Computed values

With MACE-MPA-0 (machine-learned potential), we obtain for HfSi5N8 (space group Pm) a Hill-averaged shear modulus G_H of 75.01 GPa, a Young's modulus (Voigt–Reuss–Hill average) of 200.6 GPa, a ν_VRH of 0.337, a longitudinal wave velocity of the polycrystalline aggregate of 8.291 km/s, a transverse wave speed c_T in a polycrystalline solid of 4.110 km/s and a Debye temperature (elastic) of 608.2 K. Calculations on α-germanium monotelluride (space group R3m) with RPBE yield a Hill-averaged shear modulus G_H of 18.34 GPa, a Young's modulus (Voigt–Reuss–Hill average) of 43.91 GPa, a stiffness matrix element C11 of 75.52 GPa, a stiffness matrix element C12 of 16.17 GPa and a stiffness matrix element C13 of 12.62 GPa. As measured, it has a shear modulus of 23.4 GPa (ultrasonic pulse-echo time of flight) and a Young's modulus of 50.9 GPa (resonant ultrasound spectroscopy at room temperature). Calculations on Ga3AlN4 (space group P3m1) with GFN1-xTB (tight binding) yield a Hill-averaged shear modulus G_H of 51.66 GPa, a Young's modulus (Voigt–Reuss–Hill average) of 131.7 GPa, a stiffness matrix element C11 of 173.9 GPa, a stiffness matrix element C12 of 65.28 GPa, a stiffness matrix element C13 of 50.74 GPa and a stiffness matrix element C33 of 196.6 GPa. Calculations on SnGeBi4S8 (space group C2/m) with LDA yield a Hill-averaged shear modulus G_H of 32.06 GPa, a Young's modulus (Voigt–Reuss–Hill average) of 79.08 GPa and a ν_VRH of 0.233. With PET-OMAD-S (machine-learned potential), we obtain for InAlP2 (space group P3m1) a Hill-averaged shear modulus G_H of 34.40 GPa, a Young's modulus (Voigt–Reuss–Hill average) of 89.19 GPa, a stiffness matrix element C11 of 120.3 GPa, a stiffness matrix element C12 of 53.72 GPa, a stiffness matrix element C13 of 40.79 GPa and a stiffness matrix element C33 of 146.2 GPa. With PBE, we obtain for alpha-cristobalite SiO2 (space group P41212) a Hill-averaged shear modulus G_H of 41.27 GPa, a Young's modulus (Voigt–Reuss–Hill average) of 64.26 GPa, a stiffness matrix element C11 of 57.91 GPa, a stiffness matrix element C12 of 1.62 GPa and a stiffness matrix element C13 of -6.81 GPa. In the lab, it shows a shear modulus of 39.1 GPa (α-cristobalite, 298 K, Voigt-Reuss-Hill average), a Young's modulus of 65 GPa (low cristobalite, 296 K), a C11 of 59.4 GPa (Brillouin scattering), a C12 of 3.8 GPa (single crystal, Brillouin scattering) and a C13 of -4.4 GPa (single crystal, Brillouin scattering). With PBEsol, we obtain for CdHgSe2 (space group P3m1) (remark: doubtful) a Hill-averaged shear modulus G_H of 13.67 GPa, a Young's modulus (Voigt–Reuss–Hill average) of 37.67 GPa, a stiffness matrix element C11 of 70.89 GPa, a stiffness matrix element C12 of 46.14 GPa, a stiffness matrix element C13 of 37.03 GPa and a stiffness matrix element C33 of 81.61 GPa. Calculations on antiperovskite Ca3SnO (space group Pm-3m) with SevenNet-l3i5 (machine-learned potential) yield a Hill-averaged shear modulus G_H of 32.08 GPa, a Young's modulus (Voigt–Reuss–Hill average) of 81.07 GPa, a stiffness matrix element C11 of 93.91 GPa, a stiffness matrix element C12 of 38.79 GPa and a stiffness matrix element C44 of 35.50 GPa. With PBE, we obtain for AgSe3 (space group Im-3m) a Hill-averaged shear modulus G_H of 29.29 GPa, a Young's modulus (Voigt–Reuss–Hill average) of 77.08 GPa, a stiffness matrix element C11 of 139.6 GPa, a stiffness matrix element C12 of 34.71 GPa, a stiffness matrix element C44 of 19.42 GPa and a ν_VRH of 0.316. With LDA, we obtain for Ge7C (space group P3m1) a Hill-averaged shear modulus G_H of 58.21 GPa, a Young's modulus (Voigt–Reuss–Hill average) of 142.2 GPa, a stiffness matrix element C11 of 159.9 GPa, a stiffness matrix element C12 of 52.00 GPa, a stiffness matrix element C13 of 33.76 GPa and a stiffness matrix element C33 of 210.2 GPa. Calculations on Hf2Zr2CN3 (space group R3m) with PET-OMat-S (machine-learned potential) yield a Hill-averaged shear modulus G_H of 144.1 GPa, a Young's modulus (Voigt–Reuss–Hill average) of 359.0 GPa, a stiffness matrix element C11 of 424.3 GPa, a stiffness matrix element C12 of 135.3 GPa, a stiffness matrix element C13 of 151.4 GPa and a stiffness matrix element C33 of 394.9 GPa. With PET-OMat-S (machine-learned potential), we obtain for Ti2SiN (space group R-3m) a Hill-averaged shear modulus G_H of 39.95 GPa, a Young's modulus (Voigt–Reuss–Hill average) of 110.8 GPa, a stiffness matrix element C11 of 230.7 GPa, a stiffness matrix element C12 of 119.0 GPa, a stiffness matrix element C13 of 129.3 GPa and a stiffness matrix element C33 of 265.1 GPa. With PBE, we obtain for InAlSb2 (space group P-4m2) a Hill-averaged shear modulus G_H of 23.71 GPa, a Young's modulus (Voigt–Reuss–Hill average) of 59.98 GPa, a stiffness matrix element C11 of 78.86 GPa, a stiffness matrix element C12 of 17.85 GPa and a stiffness matrix element C13 of 31.46 GPa. With PET-MAD-S 1.6 (machine-learned potential), we obtain for Sc6InN7 (space group Immm) a Hill-averaged shear modulus G_H of 150.5 GPa and a Young's modulus (Voigt–Reuss–Hill average) of 359.1 GPa. Calculations on ScCu2InO4 (space group C2/m) with PBEsol yield a Hill-averaged shear modulus G_H of 38.76 GPa, a Young's modulus (Voigt–Reuss–Hill average) of 106.4 GPa, a ν_VRH of 0.373, a longitudinal wave velocity of the polycrystalline aggregate of 5.881 km/s and a transverse wave speed c_T in a polycrystalline solid of 2.650 km/s. With MACE-MPA-0 (machine-learned potential), we obtain for CdZnGe2O6 (space group R3) a Hill-averaged shear modulus G_H of 42.85 GPa, a Young's modulus (Voigt–Reuss–Hill average) of 112.1 GPa, a stiffness matrix element C11 of 277.8 GPa, a stiffness matrix element C12 of 116.2 GPa, a stiffness matrix element C13 of 28.91 GPa and a stiffness matrix element C33 of 106.3 GPa. Calculations on ScGa5N6 (space group P3m1) with PET-MAD-S 1.6 (machine-learned potential) yield a Hill-averaged shear modulus G_H of 82.44 GPa, a Young's modulus (Voigt–Reuss–Hill average) of 214.0 GPa, a stiffness matrix element C11 of 313.8 GPa, a stiffness matrix element C12 of 117.1 GPa, a stiffness matrix element C13 of 97.58 GPa and a stiffness matrix element C33 of 336.4 GPa. Calculations on ZrNb3Si4 (space group Pm) with PET-MAD-S 1.6 (machine-learned potential) yield a Hill-averaged shear modulus G_H of 107.5 GPa and a Young's modulus (Voigt–Reuss–Hill average) of 267.9 GPa. Calculations on NaLiTe (space group P4/nmm) with PBE yield a Hill-averaged shear modulus G_H of 14.31 GPa, a Young's modulus (Voigt–Reuss–Hill average) of 35.73 GPa, a stiffness matrix element C11 of 50.07 GPa, a stiffness matrix element C12 of 6.02 GPa and a stiffness matrix element C13 of 15.22 GPa. With PET-MAD-S 1.6 (machine-learned potential), we obtain for Ga4Sb2AsP (space group P-42m) a Hill-averaged shear modulus G_H of 36.40 GPa, a Young's modulus (Voigt–Reuss–Hill average) of 90.36 GPa, a stiffness matrix element C11 of 91.25 GPa, a stiffness matrix element C12 of 41.68 GPa, a stiffness matrix element C13 of 41.44 GPa and a stiffness matrix element C33 of 92.40 GPa. Calculations on Cd3Hg3Se2Te4 (space group P3m1) with PBEsol (remark: doubtful) yield a Hill-averaged shear modulus G_H of 12.05 GPa, a Young's modulus (Voigt–Reuss–Hill average) of 33.13 GPa, a stiffness matrix element C11 of 62.85 GPa, a stiffness matrix element C12 of 39.75 GPa, a stiffness matrix element C13 of 30.38 GPa and a stiffness matrix element C33 of 71.38 GPa. With EAM (force field), we obtain for L12 TiNi3 (space group Pm-3m) a Hill-averaged shear modulus G_H of 60.02 GPa, a Young's modulus (Voigt–Reuss–Hill average) of 157.7 GPa, a stiffness matrix element C11 of 183.8 GPa, a stiffness matrix element C12 of 119.5 GPa, a stiffness matrix element C44 of 90.97 GPa and a ν_VRH of 0.314. With PET-OMat-S (machine-learned potential), we obtain for IrPtNi6Si8 (space group Pm) a Hill-averaged shear modulus G_H of 70.19 GPa, a Young's modulus (Voigt–Reuss–Hill average) of 185.3 GPa, a ν_VRH of 0.320, a longitudinal wave velocity of the polycrystalline aggregate of 5.846 km/s, a transverse wave speed c_T in a polycrystalline solid of 3.009 km/s and a Debye temperature (elastic) of 427.6 K. With PET-OMat-S (machine-learned potential), we obtain for NaRb3H4 (space group Pmmm) a Hill-averaged shear modulus G_H of 7.07 GPa, a Young's modulus (Voigt–Reuss–Hill average) of 17.97 GPa, a ν_VRH of 0.270, a longitudinal wave velocity of the polycrystalline aggregate of 3.049 km/s, a transverse wave speed c_T in a polycrystalline solid of 1.710 km/s and a Debye temperature (elastic) of 195.6 K. With PBE+D3(BJ), we obtain for Ti2SeTe3 (space group P3m1) a Hill-averaged shear modulus G_H of 13.02 GPa, a Young's modulus (Voigt–Reuss–Hill average) of 35.03 GPa, a stiffness matrix element C11 of 70.72 GPa, a stiffness matrix element C12 of 34.96 GPa, a stiffness matrix element C13 of 23.23 GPa and a stiffness matrix element C33 of 47.43 GPa. Calculations on CoSi (cobalt monosilicide) (space group P213) (constrained to the RhSi lattice) with PBEsol yield a Hill-averaged shear modulus G_H of 55.37 GPa, a Young's modulus (Voigt–Reuss–Hill average) of 102.9 GPa, a stiffness matrix element C11 of 77.20 GPa, a stiffness matrix element C12 of 6.44 GPa, a stiffness matrix element C44 of 74.77 GPa and a ν_VRH of -0.071. As measured, unstrained CoSi (P213) has a C11 of 345.3 GPa (single crystal, 300 K), a C12 of 133.2 GPa (single crystal, 6.5 K, sound velocities) and a C44 of 118.5 GPa (single crystal, 6.5 K, sound velocities). With PET-MAD-S 1.6 (machine-learned potential), we obtain for NbWMoSi6 (space group Fmm2) a Hill-averaged shear modulus G_H of 158.1 GPa and a Young's modulus (Voigt–Reuss–Hill average) of 367.1 GPa. With PET-OMat-S (machine-learned potential), we obtain for zinc blende SiGe a Hill-averaged shear modulus G_H of 53.24 GPa, a Young's modulus (Voigt–Reuss–Hill average) of 128.3 GPa and an energy relative to the P3m1 phase of -0.33 meV atom⁻¹. Calculations on MgCd2ZnS4 (space group P3m1) with MACE-MPA-0+D3(BJ) (machine-learned potential) yield a Hill-averaged shear modulus G_H of 16.09 GPa, a Young's modulus (Voigt–Reuss–Hill average) of 44.35 GPa, a stiffness matrix element C11 of 82.83 GPa, a stiffness matrix element C12 of 52.04 GPa, a stiffness matrix element C13 of 42.93 GPa and a stiffness matrix element C33 of 103.7 GPa. Calculations on CoFe3B4 (space group Pm) with MACE-MPA-0 (machine-learned potential) yield a Hill-averaged shear modulus G_H of 157.8 GPa, a Young's modulus (Voigt–Reuss–Hill average) of 392.8 GPa, a ν_VRH of 0.244, a longitudinal wave velocity of the polycrystalline aggregate of 8.040 km/s, a transverse wave speed c_T in a polycrystalline solid of 4.677 km/s and a Debye temperature (elastic) of 780.4 K. Calculations on 2H-tungsten disulphide (space group P63/mmc) with LDA yield a Hill-averaged shear modulus G_H of 55.98 GPa, a Young's modulus (Voigt–Reuss–Hill average) of 133.9 GPa, a stiffness matrix element C11 of 267.2 GPa, a stiffness matrix element C12 of 58.12 GPa and a stiffness matrix element C13 of 15.66 GPa. Experimentally, WS2 (P63/mmc) has a Young's modulus of 302.4 GPa (monolayer). Calculations on CaSnS2 (space group R-3m) with SevenNet-0 (machine-learned potential) yield a Hill-averaged shear modulus G_H of 24.72 GPa, a Young's modulus (Voigt–Reuss–Hill average) of 63.98 GPa, a stiffness matrix element C11 of 84.94 GPa, a stiffness matrix element C12 of 33.49 GPa, a stiffness matrix element C13 of 38.60 GPa and a stiffness matrix element C33 of 74.89 GPa.